DFT results

Task: estimate the r2SCAN+U result for monoclinic FeMoO7V in P2_1/c.
Answer: formation enthalpy -1.97 eV/atom

Q: What does r²SCAN give for monoclinic tantalum oxynitride in C2/m?
A: The formation enthalpy is -2.14 eV/atom.

Q: What does HSE give for rhombohedral K2O6RuSb in R-3?
A: The formation enthalpy is -1.42 eV/atom.

Q: What does r²SCAN give for tetragonal AlMn2Ni4Zn in P4/mmm?
A: The formation enthalpy is -0.39 eV/atom.

Task: estimate the r2SCAN+rVV10 result for Eu2GeO4 in I4/mmm.
Answer: formation enthalpy -2.72 eV/atom

Task: estimate the r2SCAN+U result for triclinic BrCoO3Rb3 in P-1.
Answer: formation enthalpy -1.51 eV/atom

Task: estimate the r2SCAN+rVV10 result for CuSiB6S2 in C2/m.
Answer: formation enthalpy -0.18 eV/atom

Task: estimate the r2SCAN+U+rVV10 result for NiMn6Cl14 in P-3.
Answer: formation enthalpy -1.53 eV/atom

Task: estimate the r²SCAN result for MgAl2P2 in R-3m.
Answer: formation enthalpy -0.56 eV/atom

Task: estimate the r²SCAN result for orthorhombic FeLa2MnSi4 in Amm2.
Answer: formation enthalpy -0.61 eV/atom

Task: estimate the r²SCAN result for orthorhombic BaBeN3Np in Cmcm.
Answer: formation enthalpy -1.29 eV/atom

Q: What does r2SCAN+rVV10 give for rhombohedral AcBiPt in R3m?
A: The formation enthalpy is -1.06 eV/atom.

Q: What does r²SCAN give for LiSiB in F-43m?
A: The formation enthalpy is 0.23 eV/atom.

Q: What does HSE give for Ca2TiTcO6 in P21/c?
A: The formation enthalpy is -2.78 eV/atom.

Task: estimate the r²SCAN result for tetragonal VW9 in I4/mmm.
Answer: formation enthalpy -0.05 eV/atom

Task: estimate the r²SCAN result for MnFe2InO4(OH)4 in P21.
Answer: formation enthalpy -1.52 eV/atom

Q: What does r²SCAN give for cubic trisodium phosphate in P-43n?
A: The formation enthalpy is -2.33 eV/atom.
As measured, Na3PO4 (tetragonal, P-421c) has a formation enthalpy of -1917 kJ/mol (298 K).

Task: estimate the r2SCAN+rVV10 result for RbPd2F5 in Imma.
Answer: formation enthalpy -1.88 eV/atom

Task: estimate the r²SCAN result for orthorhombic rhodium vanadate in P2_12_12.
Answer: formation enthalpy -1.80 eV/atom

Task: estimate the r²SCAN result for orthorhombic Gd2Pd in Pnma.
Answer: formation enthalpy -0.56 eV/atom

Task: estimate the r²SCAN result for orthorhombic CNb3Si in Cmcm.
Answer: formation enthalpy -0.71 eV/atom

Task: estimate the r2SCAN+rVV10 result for Eu2IBrF2 in P4/nmm.
Answer: formation enthalpy -3.20 eV/atom

Task: estimate the r²SCAN result for monoclinic Mn3O6Re in Pc.
Answer: formation enthalpy -1.85 eV/atom

Q: What does HSE06+D3 give for hexagonal bismuth telluroiodide in P6_3mc?
A: The formation enthalpy is -0.37 eV/atom.
As measured, BiTeI (P3m1) has a formation enthalpy of -82.58 kJ/mol (298 K, EMF data of Aliev and Babanly 2008).